Simulation summary

rVV10 gives InGa3Te3S (P3m1) (at 2 GPa) a lowest optical phonon at the zone centre (negative if imaginary) of 23.41 cm⁻¹.

DFT (PBEsol) predicts that SnLaNaO4 (P4/nmm, No. 129) has a hole mass (harmonic mean over directions) of 4.276 m_e, a shear modulus (Hill average) of 35.69 GPa, a Young's modulus (Hill average) of 96.38 GPa, an elastic constant C11 of 167.4 GPa and an elastic constant C12 of 59.38 GPa.

AM05 gives GaAlIn2Te4 (C2, No. 5) a mean electron effective mass of 0.34 electron masses.

SCAN+rVV10 gives Zr3Pt (Pm-3n) a volume of 20 Å³ per atom.

DFT (PBEsol) predicts that CuInSn (F-43m) has an elastic constant C44 of 22.73 GPa, a Poisson's ratio (Hill average) of 0.345, a longitudinal speed of sound in a polycrystal of 3.703 km/s, a transverse speed of sound in a polycrystal of 1.803 km/s and an elastic Debye temperature of 218.6 K.

DFT (r2SCAN) predicts that InBSb2 (P-4m2, No. 115) (+1.6% uniaxial deformation along [001]) has a volume of 26 Å³ per atom.

rVV10 predicts that CAl4Cl6O (R3m, No. 160) (remark: without LO-TO splitting) has a highest zone-center phonon frequency of 2038 cm⁻¹.

MN15-L predicts that LiYTe2 (P4/mmm) (remark: doubtful: the gap is so narrow that the bands may be crossed or inverted) has a calculated band gap of 0.1 eV.

hybrid DFT (HSE06) predicts that GaAl2In3Sb6 (C2/m, No. 12) has a volume of 26 Å³ per atom.

DFT (r2SCAN) gives AgScSeTe (R-3m, No. 166) a calculated band gap of 1.2 eV.

DFT (r2SCAN) predicts that InYS2 (R3m, No. 160) has a mean electron effective mass of 0.58 electron masses.

sX-LDA gives 1T-tantalum ditelluride (P-3m1, No. 164) a calculated band gap of 0.0 eV. Experimentally, TaTe2 (C2/m) has a band gap of 0 eV (metallic, no gap).

DFT (PBEsol) gives MgNbTi2 (P4/mmm, No. 123) an elastic constant C13 of 64.48 GPa, an elastic constant C33 of 84.02 GPa, an elastic constant C44 of 45.70 GPa, a Drude plasma energy (mean over directions) of 4.117 eV, a Drude plasma energy (in the basal plane) of 4.231 eV and a Drude plasma energy (along c) of 3.881 eV.

hybrid DFT (HSE06) predicts that ordered CdS0.25Te0.75 (Amm2, No. 38) has a lowest optical phonon at the zone centre (negative if imaginary) of 30.22 cm⁻¹.

DFT (PBEsol) gives BeZn3S4 (P-43m) a static dielectric constant of 9.

r2SCAN-L gives Al3As2Sb (P3m1, No. 156) a hole mass (harmonic mean over directions) of 0.267 m_e.

r2SCAN+D3(BJ)-ATM gives AuK3Se2 (R-3c, No. 167) (remark: doubtful: it includes the strain energy of another functional's geometry) a formation energy of -1.1 eV per atom.

DFT (r2SCAN) predicts that Ag2LaSrSb2 (P-3m1, No. 164) has a volume of 28 Å³ per atom.

optPBE-vdW predicts that Lu3Se2SF3 (R32, No. 155) has a volume of 17 Å³ per atom.

DFT (PBEsol) gives Hf3ZrS8 (P2/m) (remark: without LO-TO splitting) a highest zone-center phonon frequency of 412 cm⁻¹.

GAM predicts that TeAsCl (P6_3mc, No. 186) has a mean electronic relative permittivity of 10.48 and a long-wavelength refractive index (mean over directions) of 3.237.

PET-MAD-S 1.6 (machine-learned potential) gives Ga2ZnCu2Mg (P-3m1, No. 164) a volume of 15 Å³ per atom.

DFT (PBEsol) predicts that Y3Sc2Ga2N7 (I4/mmm) has a lowest optical phonon at the zone centre (negative if imaginary) of -228.0 cm⁻¹.

PET-OMat-S+D3(BJ) (machine-learned potential) predicts that Sr3SeO6 (R-3, No. 148) (remark: without LO-TO splitting) has a highest zone-center phonon frequency of 692 cm⁻¹.